ordered Rb0.5Li0.5TaO3 (R3), keeping the KLiTa2O6 lattice by PBEsol => mean nearest-neighbour distance 2.021 Å, Rb-site bond length averaged over the 12 nearest neighbours 2.801 Å
Mn2Ta Laves phase by PBE (remark: doubtful) => net spin moment 0.17 μB/atom
Ni3GeSi2 (P2_1/m) by PET-OMat-S (machine-learned potential) => lowest zone-center optical phonon frequency (negative if imaginary) 106.6 cm-1
ordered AlP0.25As0.75 (P-4m2) by PBE+D3(BJ) => lowest zone-center optical phonon frequency (negative if imaginary) 83.40 cm-1
GeSi3C3Sn (P3m1) by r2SCAN => density of states within about 0.4 eV of the Fermi energy 0.131 states/eV per atom
Li2SbOF5 (P3_1), -0.8% (0001) biaxial strain by PBE => strain perpendicular to the (0001) plane 0.362 %
diamond-cubic germanium, external pressure of 8 GPa by PET-MAD-S 1.6 (machine-learned potential) => mean atomic volume 20.8 A^3/atom [expt.: Ge (Fd-3m) at ambient pressure: volume 22.64 Å³/atom (298 K, diffraction)]
AgPt3 (Pm-3m) by r2SCAN => mean atomic volume 15.7 A^3/atom [expt.: volume 14.83 Å³/atom (diffraction)]
SnPbSbH (Amm2) by LDA => density of states within about 0.2 eV of the Fermi energy 0.401 states/eV per atom, average Fermi velocity 10.16 10⁵ m/s
In5AlP6 (P-4m2), at 6 GPa by SCAN => theoretical direct band gap 1.745 eV
ordered Sn0.5GeSi1.5N4 (Pm), -3% strain along the [100] axis, no transverse cell relaxation by PBEsol => mean nearest-neighbour distance 1.764 Å, shortest Sn–neighbor distance in the first coordination shell 1.949 Å, maximum first-shell Sn–neighbour separation r_max 2.026 Å
ordered GeS0.25Se0.25Te0.5 (P2/m) by PBE => bulk modulus 54 GPa
ordered ZrGe0.5Si0.5O4 (I-4) by PBEsol => mean atomic volume 10.1 A^3/atom
PbZrO3 (lead zirconate) (Cmcm), uniaxial strain ∥ [100]: +0.8% by PET-OMat-S (machine-learned potential) => mean atomic volume 14.5 A^3/atom [expt.: unstrained PbZrO3 (Pbam): volume 14.27 Å³/atom (100 K, diffraction)]
ordered AlAs0.75Sb0.25 (R3m), -1% (0001) biaxial strain by PBE => ΔE vs. the undeformed cell 2.238 meV atom⁻¹, average of the two in-plane principal stresses (tension taken as positive) -1.414 GPa
Ti3Si (P4_2/n) by MACE-MPA-0 (machine-learned potential) => ΔE_f -0.50 eV/atom
Ru2LaKO6 (Amm2), +4.5% (001) biaxial strain by rev-vdW-DF2 => ΔE vs. the undeformed cell 49.95 meV atom⁻¹, average of the two in-plane principal stresses (tension taken as positive) 13.71 GPa
W2C (Pbcn) by r2SCAN => mean atomic volume 12.5 A^3/atom
Ni2SeTe, sheet by PBEsol => length of lattice vector a 3.737 Å, mean nearest-neighbour distance 2.338 Å, thickness between the outermost atoms 3.429 Å, shortest Se–neighbor distance in the first coordination shell 2.291 Å, maximum first-shell Se–neighbour separation r_max 2.331 Å
CuI (copper(I) iodide), nanosheet, uniaxially strained in-plane by -3%, normal to a shortest lattice vector by PBEsol+D3(BJ) => theoretical electronic band gap 1.99 eV
InAu (P3m1) by r2SCAN => density of states within about 0.2 eV of the Fermi energy 0.396 states/eV per atom
fluorite cadmium fluoride, +1.6% (111) biaxial strain by PBE => mean atomic volume 13.9 A^3/atom [expt.: unstrained CdF2 (Fm-3m): volume 13.03 Å³/atom (diffraction)]
MoTaSe2Te2 (P3m1), +2.4% (0001) biaxial strain by PBEsol => density of states within about 0.2 eV of the Fermi energy 0.526 states/eV per atom
GeBi2Te4, nanosheet, +2% in-plane biaxial strain by optB88-vdW (remark: doubtful) => valence band maximum below the vacuum level 4.96 eV